First-principles data

PBE gives Cu₂InGaO₄ in P-3m1 (superlattice with 1/1 periodicity) a crystallographic density Dx of 6.064 g/cm^3, an average nearest-neighbor distance ⟨dNN⟩ of 1.927 Å, a unit-cell parameter a of 3.190 Å, a lattice parameter c of 11.68 Å, an average bond length from In to its 6 closest atoms of 2.172 Å and an average bond length from Ga to its 6 closest atoms of 2.078 Å.

PBE+D3(BJ) gives a two-dimensional structure of WSTe (bilayer, parallel stacking, S over W) a unit-cell parameter a of 3.322 Å, an average nearest-neighbor distance ⟨dNN⟩ of 2.523 Å, a separation of the outermost nuclei along the surface normal of 9.828 Å and a distance between the centres of the two layers of 6.422 Å.

LDA predicts that EuCd₂SbAs in P3m1 (superlattice with 1/1 periodicity) has a density of electronic states g(E) within roughly 0.4 eV on either side of the Fermi level of 0.551 states/eV per atom, a spin polarization near the Fermi level of 74.89 % and a maximum local spin moment of 6.771 Bohr magnetons.

PBEsol predicts that Pt₃PdSi₂Ge₂ in Pm (superlattice with 1/1 periodicity) has a mean atomic volume of 15 Å³/atom.

PET-OMAD-S (machine-learned potential) predicts that NbSb₂ in C2/m has a mean atomic volume of 22 Å³/atom. Experimentally, it has a volume of 22.35 Å³/atom (diffraction).

rev-vdW-DF2 gives HfZrSn₂S₄Se₄ in P3m1 (superlattice with 1/1 periodicity) a ΔEf of -1.0 eV/atom.

r²SCAN gives a two-dimensional structure of WTe₂ (double layer, interlayer rotation 180°, Te at the W top site) an E_vac − E_CBM of 3.6 eV.

PBEsol gives In₂AlSb₃ in P3m1 a calculated energy band gap of 0.0 eV.

HSE06 predicts that a two-dimensional structure of PbBi₂Te₄ (bilayer, parallel stacking, Te over Bi) has a calculated energy band gap of 1.1 eV.

LDA predicts that a two-dimensional structure of WSeTe (double layer, interlayer rotation 180°, Se at the Te top site) (remark: doubtful) has an E_vac − E_CBM of 3.4 eV.

PBE+D3(BJ) predicts that a two-dimensional structure of InGaS₂ (bilayer, parallel stacking, S over Ga) (remark: doubtful) has an E_vac − E_CBM of 4.3 eV.

PBE gives Hf₂Zr₂CN₃ in Cm (superlattice with 4/4 periodicity) a density of electronic states g(E) within roughly 0.4 eV on either side of the Fermi level of 0.278 states/eV per atom.